Benchmark for orthorhombic SiP (Cmc21)

Formation energy. Calculations give -0.152 eV/atom with MACE-MPA-0+D3(BJ) (machine-learned potential), -0.147 eV/atom with vdW-DF-cx, -0.151 eV/atom with optB88-vdW, -0.18 eV/atom with RPA, on the r²SCAN+rVV10 structure, -0.182 eV/atom with DFT (r2SCAN), -0.169 eV/atom with BEEF-vdW, -0.173 eV/atom with DFT-PBE, -0.151 eV/atom with DFT-PBEsol, -0.144 eV/atom with DFT (LDA), -0.191 eV/atom with hybrid DFT (HSE06), -0.15 eV/atom with optB86b-vdW, -0.145 eV/atom with rev-vdW-DF2, -0.172 eV/atom with r²SCAN+rVV10 and -0.191 eV/atom with PBE0. Measurements give -62 kJ/mol, or -0.321 eV/atom (formation enthalpy, 298 K, relative to white phosphorus) and -15 kcal/mol, or -0.325 eV/atom (formation enthalpy).

Density. Calculations give 2.5 g/cm³ with PBE+D3(BJ), 2.397 g/cm³ with r²SCAN+D3(BJ) and 2.36 g/cm³ with r²SCAN+rVV10. Measurements give 2.4 g/cm³ (powder).

Highest zone-center phonon (calculated without LO-TO splitting). Calculations give 553 cm⁻¹ with r²SCAN+rVV10. Experiment gives 554 cm⁻¹ (polarised Raman).

Volume. Calculations give 20.55 Å³/atom with optB86b-vdW, 19.47 Å³/atom with SevenNet-0+D3(BJ) (machine-learned potential), 19.93 Å³/atom with MACE-MPA-0+D3(BJ) (machine-learned potential), 21.77 Å³/atom with r²SCAN0, 21.48 Å³/atom with PET-MAD (a learned potential that was trained on r²SCAN), at its own relaxed structure and not DFT's, 23.68 Å³/atom with DFT-PBE, 20.32 Å³/atom with DFT-PBEsol, 20.8 Å³/atom with HSEsol, 23.25 Å³/atom with hybrid DFT (HSE06), 21.62 Å³/atom with MACE-MPA-0 (a learned potential that was trained on PBE), at its own relaxed structure and not DFT's, 23.26 Å³/atom with PBE0, 21.82 Å³/atom with DFT (r2SCAN), 19.45 Å³/atom with DFT (LDA) and 20.34 Å³/atom with vdW-DF3-opt2. In the lab it is 20.64 Å³/atom (293 K, diffraction).

Band gap. Calculations give 2.09 eV with GW (G0W0 from r²SCAN), 2.94 eV with r²SCAN0, 0.80 eV with revPBE+D3, 1.41 eV with r²SCAN+rVV10, 1.00 eV with PBE+D3, 1.04 eV with DFT (LDA), 1.28 eV with OFR2, 1.69 eV with BEEF-vdW, 3.07 eV with PBE0, 1.67 eV with DFT (r2SCAN), 1.60 eV with HSE06@PBE, 1.73 eV with DFT-PBE, 1.86 eV with HSE06+D3(BJ) and 1.97 eV with DD-RSH-CAM, on the r²SCAN+rVV10 structure. Experiment gives 1.71 eV.